DFT results

With r²SCAN, we obtain for GaIr3Tb2 [R-3m] a G of 67 GPa and a Young's modulus of elasticity of 180 GPa. With r²SCAN, we obtain for InSi11Y20 [Amm2] a total magnetic moment per atom of 0.00 μ_B/atom. Calculations on Pt6CuSn [Fm-3m] with MS2 yield a total magnetic moment per atom of 0.00 μ_B/atom. With HSE06, as a correction to r2SCAN+rVV10, we obtain for Ga2MgN4Si(110) surface [Pmn2_1] (against: TiO2) (remark: about 0.8 eV more on a face of like energy) an IP_HSE06 of 5.99 eV and an E_vac − EC (HSE06) of 1.31 eV. Calculations on HfNi2Sb(10-13) surface [P6_3/mmc] (spin-restricted) with r2SCAN+rVV10 yield a work function of 4.41 eV. With r²SCAN, we obtain for orthorhombic perovskite HfO3Sr [Pnma] a total magnetic moment per atom of 0.00 μ_B/atom. With r²SCAN, we obtain for AlFe2Rh2 [R-3m] a maximum on-site magnetic moment of 3.12 μB, a μ0M of 1.29 T, a magnitude of the spin polarisation P at the Fermi energy of 29 % and an energy of the lowest non-ferromagnetic order relative to the ferromagnetic state of 139 meV per magnetic atom. Calculations on Cs2O6S2 [P6_3mc] with r²SCAN yield a formation energy per atom of -1.78 eV atom⁻¹. In the lab, Cd3O4Zn (alloy, Fm-3m) shows an optical gap of 2.8 eV. With HSEsol, we obtain for Cd3O4Zn [Pmn2_1] a calculated minimum direct band gap of 1.21 eV, a density of 6.63 g cm⁻³ and a ΔE vs. competing phases of 44 meV/atom. With r²SCAN, we obtain for MoNi2Rh [Pmm2] a bulk modulus B0 of 264 GPa. Calculations on Bi5ISr8 [I-4] with r2SCAN+rVV10 yield a calculated energy gap of 1.13 eV. With HSE06, we obtain for InNaS2 [R-3m] (carriers: holes) a hole mass mh along the lowest-mass direction with the HSE06 hybrid functional of 0.65 m_e, a mh* in the heaviest direction (HSE06) of 5.01 m_e, a hole density-of-states effective mass (HSE06) of 5.02 m_e, an assured DOS mass md* for holes from HSE06 of 5.02 m_e, a p-type Fermi surface complexity factor calculated with the HSE06 hybrid functional of 12.8 and an assured p-type complexity factor at the HSE06 level of 12.8. In the lab, B2CaMnO5 (P21/c) shows a volume of 10.90 Å³/atom (diffraction). Calculations on B2CaMnO5 [P2_1/c] with r2SCAN+U yield an atomic volume of 10.9 Å³ per atom. Calculations on Ge2Ru2Th(103) surface [I4/mmm] with r²SCAN yield a work function of 4.09 eV. Calculations on CaTe4Y2 [P2/m] with r2SCANh yield a formation energy per atom of -1.81 eV atom⁻¹. Calculations on the (110) surface of Ti4InN [Cmcm] with r²SCAN yield a work function of 4.04 eV. With r²SCAN, we obtain for C15 CaIr2(331) surface a work function of 3.43 eV. Calculations on Sc15VC8 [P3m1] with r²SCAN yield a total magnetic moment per atom of 0.07 μ_B/atom. Calculations on Mg2N3Ta [Cmc2_1] with r2SCAN+rVV10 yield an atomic volume of 13.1 Å³ per atom. Calculations on CoSiV6 [Pm-3] with r²SCAN yield a G of 102 GPa and a Young's modulus of elasticity of 263 GPa. Calculations on the (201) surface of ScCoSi [Pnma] with r²SCAN yield a surface energy γ of 1.92 J m⁻². Calculations on Hf3Ni2Si3 [Cmcm] with LDA yield an average vacancy-set energy of 2.40 eV. With r2SCAN (on a learned potential's structures, which DFT didn't relax again where its forces were small, with any size correction from that potential's own relaxations), we obtain for Sc6IrO12 [R-3] a migration barrier Em for 3D O diffusion by the vacancy mechanism of 0.97 eV. Calculations on a neutral vacancy on the Zn sublattice (V_{Zn}) in CdTe3Zn2 [Cc] (Zn-rich regime) with r2SCAN+rVV10 yield a formation energy of 2.48 eV. Calculations on Al2SiTe [I-42d] with DD-r2SCANH with spin-orbit coupling yield a calculated energy gap of 1.60 eV. With a hydrogen-like model (on r2SCAN's band mass), we obtain for Li incorporated on the Be sublattice (Li_{Be}) in AsBePSn [Cc] (remark: a hydrogen-like estimate) an acceptor energy level EA measured from the top of the valence band of 0.03 eV and a deepest defect energy level (above the VBM or below the CBM, whichever is closer) of 0.03 eV. With RPBE, we obtain for Au3Pd(112) surface [I4/mmm] a work function of 5.02 eV. Calculations on HfSe2S [P21/m] with DD-r2SCANH with spin-orbit coupling yield a DD-r²SCANH Eg(min. direct) − Eg(fundamental) of 0.18 eV. Calculations on orthorhombic Gd2O5Ti with HSE06 yield an atomic volume of 13.9 Å³ per atom. With HSE06, we obtain for NaP2S6Sc [Fdd2] a calculated energy gap of 3.84 eV. With r²SCAN, we obtain for Ca3Ir4Si4 [I-43m] an average vacancy-set energy of 2.04 eV. With r²SCAN, we obtain for the (111) surface of BiCu3Se4 [I-42m] a surface energy γ of 0.32 J m⁻².